Computed values

We ran r²SCANh on EuCdGeS$_4$ in Ama2, #40 and found that its spin moment of Eu is 6.90 μB.
As measured, IrGe (Pnma) has a volume of 15.37 Å³/atom (diffraction). We ran OFR2 on IrGe in Pnma, #62 and found that its volume is 16 Å³/atom.